Within SCAN+rVV10, triclinic Pd$_{2}$SiGeS$_{8}$ [#2] is found to have a volume of 19 Å³ per atom. TlIrTe2 [P-3m1] was studied in r2SCAN, where its volume equals 28 Å³ per atom. Within EAM (force field), WAg2Ni [Pmmm] is found to have a volume of 16 Å³ per atom. beta-PtO$_{2}$ [#58] (-3% axial strain in the [001] direction) was studied in AM05, where its volume equals 11 Å³ per atom. Within HSE06, rock-salt InSb is found to have a volume of 28 Å³ per atom. Experimentally, InSb (F-43m) has a volume of 33.98 Å³/atom (diffraction). orthorhombic Cu$_{2}$CdSnSe$_{2}$Te$_{2}$ [#42] was studied in r2SCAN, where its volume equals 27 Å³ per atom. Within PET-OMAD-S (machine-learned potential), rhombohedral KScS$_{2}$ [#166] is found to have a volume of 22 Å³ per atom. In the lab, KScS2 (R-3m) shows a volume of 22.76 Å³/atom (292 K, diffraction). orthorhombic GaIn$_{4}$N$_{5}$ [#44] was studied in Hartree-Fock, where its volume equals 15 Å³ per atom. rhombohedral SrCa$_{3}$Mg$_{6}$Ga$_{2}$ [#160] was studied in r2SCAN+SOC, where its volume equals 26 Å³ per atom. chalcopyrite AgAlS2 [I-42d] (+1.2% biaxial strain in the (110) plane) was studied in PET-OMat-S (machine-learned potential), where its volume equals 22 Å³ per atom. In the lab, unstrained AgAlS2 (I-42d) shows a volume of 20.80 Å³/atom (diffraction). Within PET-MAD-S 1.6 (machine-learned potential), monoclinic In$_{2}$PbBr$_{2}$I$_{2}$ [#12] is found to have a volume of 39 Å³ per atom. tetragonal AuIn$_{3}$As$_{2}$Te$_{2}$ [#115] was studied in r2SCAN, where its volume equals 31 Å³ per atom. Hf2Nb2Cu [I4/mmm] was studied in PBEsol, where its volume equals 18 Å³ per atom. Within r2SCAN+SOC, tetragonal Cu$_{2}$ZnHfSe$_{4}$ [#82] is found to have a volume of 23 Å³ per atom. Within r2SCAN+SOC, cubic V$_{3}$TaN [#221] is found to have a volume of 13 Å³ per atom. Within HISS, Ti3Mo2 [R-3m] is found to have a volume of 16 Å³ per atom. tetragonal CrPt$_{4}$ [#87] was studied in r2SCAN (remark: not the ground state), where its volume equals 15 Å³ per atom. Within PBEsol, InGa3P3Sb [P3m1] is found to have a volume of 23 Å³ per atom. rhombohedral Nb$_{2}$Fe$_{3}$Sn$_{2}$ [#160] was studied in MACE-MPA-0 (machine-learned potential), where its volume equals 16 Å³ per atom. γ-TaNO (-4.5% axial strain in the [001] direction) was studied in WC, where its volume equals 13 Å³ per atom. In the lab, unstrained TaNO (C2/m) shows a volume of 13.51 Å³/atom (diffraction). Within r2SCAN, monoclinic Mg$_{2}$Cd$_{2}$Hg$_{2}$TeS$_{5}$ [#5] (-1.5% axial strain in the [010] direction) is found to have a volume of 26 Å³ per atom. Within r2SCAN+D3(BJ)-ATM, Fr2HfF6 [P-3m1] is found to have a volume of 20 Å³ per atom. Within PBEsol, trigonal ZrSi$_{2}$O$_{6}$ [#162] is found to have a volume of 9 Å³ per atom. tetragonal YAuCuSi$_{2}$ [#119] was studied in r2SCAN, where its volume equals 17 Å³ per atom. tetragonal SrClBr [#129] was studied in r2SCAN, where its volume equals 31 Å³ per atom. Within rMS-RPBEl, rhombohedral ZnIn$_{2}$GeO$_{6}$ [#146] is found to have a volume of 12 Å³ per atom. Within PBEsol, hexagonal Ca$_{2}$PdCuP$_{2}$ [#187] is found to have a volume of 19 Å³ per atom. Within PET-MAD-S 1.6 (machine-learned potential), rhombohedral InAlPSb [#160] (biaxially strained by -2.4% in the (0001) plane) is found to have a volume of 26 Å³ per atom. ScYIr4 [F-43m] was studied in N12-SX, where its volume equals 17 Å³ per atom. Within r2SCAN, tetragonal Hf$_{2}$RhAu$_{3}$ [#99] (-0.5% axial strain in the [110] direction) is found to have a volume of 18 Å³ per atom. Within r2SCAN+rVV10, rhombohedral GeSc$_{2}$Se$_{4}$ [#160] is found to have a volume of 25 Å³ per atom. hexagonal SiSn [#187] was studied in GFN1-xTB (tight binding), where its volume equals 27 Å³ per atom.